DFT results

According to r2SCAN meta-GGA, Bi1 F6 K1 Sr1 (Cmcm, no. 63) has a density of 5.10 g cm⁻³ and an energy relative to the most stable decomposition products of 16 meV/atom.
At the HSE06 hybrid DFT level, Al1 Cu1 S2 (Pmc2_1, no. 26) shows a calculated minimum direct energy gap of 2.97 eV. As measured, Al1 Cu1 S2 (I-42d) has a band gap of 3.5 eV (optical absorption and thermoreflectance).
According to r2SCAN meta-GGA, Ti4AlGe7 (I-4m2) has a volume of 15.9 Å³/atom.
According to DFT (PBEsol), the point defect H_i in Pt2 Si2 Y1 (C2/m, no. 12) has a binding energy of an extra hydrogen atom to the host lattice of -0.44 eV, a V(host + one H atom) − V(host) of 2.3 Å³ and a difference in total cell magnetic moment (with minus without one interstitial H atom) of 0.00 Bohr magnetons.
At the VASP (PBEsol with hybrid band edges) level, SnSe:Na,Pb ([Na] = 10^18.63 cm⁻³, [Pb] = 10^19.4 cm⁻³) grown at 300 °C with anion share 1 shows a base-10 logarithm of the hole concentration per cm³ of 18.64, an acceptor ionization energy of 0.00163 eV and a supersaturation in energy terms of -0.188 eV.
According to r2SCAN meta-GGA, NiB (Cmcm) has a volume of 7.9 Å³/atom. As measured, it has a volume of 8.02 Å³/atom (diffraction).
According to r2SCAN+rVV10, Gd1 I1 S1 (Pmmn, no. 59) has a maximum local magnetic moment of 6.97 Bohr magnetons, a μ_0M_s of 0.00 T and a FM stabilisation energy against the most favourable competing order of -3 meV per magnetic atom.
According to our DFT code (r2SCAN), GeO2:Al ([Al] = 10^15.5 cm⁻³, growth temperature 1000 °C, anion share 1) has an E_F(300 K) of 0.246 eV and a supersaturation in energy terms of -2.21 eV.
At the r2SCAN+rVV10 level, Cl4 Pd1 Tl2 (P4/mmm, no. 123) shows a volume of 29.6 Å³/atom. Experiment gives it a volume of 31.39 Å³/atom (diffraction).
According to our DFT code (LDA), diamond (111) terminated with 2/3 F and 1/3 H under −2% strain has a ΔE_graft of 0.637 eV per site, an ionisation potential of 6.63 eV and an EA of 2.48 eV.
According to r2SCAN meta-GGA, the Ca1 Pd2 Sb1 (110) surface (Fm-3m, no. 225) has a vacuum work function of 2.99 eV.
At the r2SCAN meta-GGA level, N2 Sn1 Ti3 (P6_3/mmc, no. 194) shows an E_f of -1.40 eV/atom.
At the r2SCAN+rVV10 level, the S3 Sc1 Y1 (101) surface (Pnma, no. 62) shows an ionisation energy of 5.65 eV.
According to PET-MAD, the Pb3 Pt2 (0001) surface (P6_3/mmc, no. 194) has a transition-state energy E_TS for dissociative adsorption of H2S (ML force field for both relaxation and energies) of -0.15 eV, a non-dissociative H2S adsorption energy for structures optimised and evaluated with a machine-learning interatomic potential of -0.29 eV and a dissociative adsorption energy of H2S with fragments on neighboring sites, relaxed and evaluated with a machine-learned potential of -0.65 eV.
At the RPBE energies in a Boltzmann average over cells with 0 to 3 CO level, Rh3Ag/Rh(111) at +2% strain, 200 °C shows a CO coverage θ of 0.50 ML.
According to HSE06 hybrid DFT, Cd2SiO4 (Fddd) has a calculated VBM–CBM gap of 3.25 eV.